DFT results

Crystal, Symmetry, Case, Theory, Remark, Result, experiment
rhombohedral In₂PSb, R3m, +2% biaxial strain in the (0001) plane, PBE, -, volume 32.2 Å³/atom, -
cubic CsPbBr3, Pm-3m, -, r2SCAN+D3(BJ), -, volume 41.0 Å³/atom, volume 40.45 Å³/atom (diffraction)
orthorhombic WMo, Cmmm, -, PBEsol, doubtful, mean Fermi velocity 7.940 10⁵ m/s, -
Ni2In-type MnPtGa, -, -, LDA, -, net magnetic moment 1.14 μB/atom, "saturation moment per atom 0.8767 μB (Ni2In type, powder, 4 K, VSM magnetometry)"
WSSe, -, nanosheet, PBEsol, -, mean distance to the nearest neighbour 2.438 Å; height between the outermost atoms 3.384 Å; lattice constant a 3.208 Å; lattice constant b 5.547 Å; mean distance from the W site to its 6 nearest neighbours 2.462 Å, -
hexagonal SnMoSe₂S₂, P-6m2, -, PBE+D3(BJ), -, volume 20.6 Å³/atom, -
orthorhombic CaMgAsI, Pmm2, -, PET-OMat-S+D3(BJ) (machine-learned potential), -, volume 35.5 Å³/atom, -
trigonal Zn₂SSe, P3m1, -2.4% biaxial strain in the (0001) plane, PET-OMAD-S (machine-learned potential), -, volume 20.1 Å³/atom, -
rhombohedral MgHg₄S₅, R3m, -, PBE, doubtful: the gap is so narrow that the bands may be inverted, mean electron effective mass 0.04 m_e, -
tetragonal W₂MoV₃Si₃, I4mm, -, PBEsol, -, density of states within about 0.2 eV of the Fermi level 0.695 states/eV per atom, -
trigonal CdHgZn₂Te₄, P3m1, -, PBE, doubtful: it includes the strain energy of another functional's geometry, formation energy -0.34 eV/atom, -
orthorhombic B₃PAs₂, Imm2, -, GLLB-SC, doubtful, mean electron effective mass 0.30 m_e, -
orthorhombic PbSi₂C₂Sn, Imm2, -, PBE, -, formation energy 0.34 eV/atom, -
cubic KBH4, F-43m, -2% uniaxial strain along [110], SevenNet-l3i5 (machine-learned potential), -, "energy relative to the unstrained cell 0.288 meV/atom; uniaxial stress, positive in tension -0.369 GPa", -
InGaAsP, P3m1, -, SevenNet-l3i5 (machine-learned potential), -, volume 25.2 Å³/atom, -
ZrNb2N3, Immm, +1.2% biaxial strain in the (100) plane, BLYP, -, "density of states within about 0.2 eV of the Fermi level 0.402 states/eV per atom; energy relative to the unstrained cell 5.118 meV/atom; mean in-plane stress, positive in tension 5.745 GPa", -
stannite-type CZGS, -, -, PBEsol, -, elastic Debye temperature 359.3 K, "Debye temperature 340 K (polycrystal, from elastic constants, from ultrasonic pulse-echo speeds of sound)"
tetragonal perovskite BTO, -, -0.5% uniaxial strain along [100], r²SCAN, -, lattice constant c 4.095 Å; density 5.989 g/cm³; mean distance to the nearest neighbour 2.093 Å; shortest distance from Ti to its first shell of neighbours 1.843 Å; longest distance from Ti to its first shell of neighbours 1.998 Å; mean transverse strain 0.179 %, "unstrained BaTiO3 (tetragonal perovskite, P4mm): a = 3.98, c = 4.01 Å (298 K); unstrained BaTiO3 (tetragonal, P4mm): density 6.01 g/cm³ (single crystal)"
GaAlO3, R3c, -, PBEsol, -, lattice constant a 4.890 Å; lattice constant c 13.20 Å; density 5.273 g/cm³; mean distance to the nearest neighbour 1.885 Å; shortest distance from O to its first shell of neighbours 1.878 Å; longest distance from O to its first shell of neighbours 2.095 Å, -
hexagonal VReSe₄, P-6m2, at 6 GPa, rev-vdW-DF2, -, lattice constant a 3.225 Å; lattice constant c 11.89 Å; density 8.579 g/cm³; mean distance to the nearest neighbour 2.483 Å; shortest distance from V to its first shell of neighbours 2.444 Å; longest distance from V to its first shell of neighbours 2.444 Å, -
AgCoCrO4, Imma, -, PBE+U, -, "computed gap between filled and empty bands at the mesh's k-points, which can be wider than the band gap (0 if under 0.1 eV) 0.00 eV", -
Mg2ZnO3, I4/mmm, +1.6% uniaxial strain along [100], PBEsol, -, "energy relative to the unstrained cell 1.877 meV/atom; uniaxial stress, positive in tension 4.129 GPa", -
zinc-blende CdS, F-43m, -, revPBE+D3(BJ), -, bulk modulus 60 GPa, "CdS (hexagonal, P63mc): bulk modulus 59 GPa (293 K, polycrystal average from single-crystal data)"
NaH4BO4, P21/c, at 0.5 GPa, PET-OMAD-S+D3(BJ) (machine-learned potential), -, volume 8.1 Å³/atom, NaH4BO4 (P21/c) at ambient pressure: volume 8.88 Å³/atom (diffraction)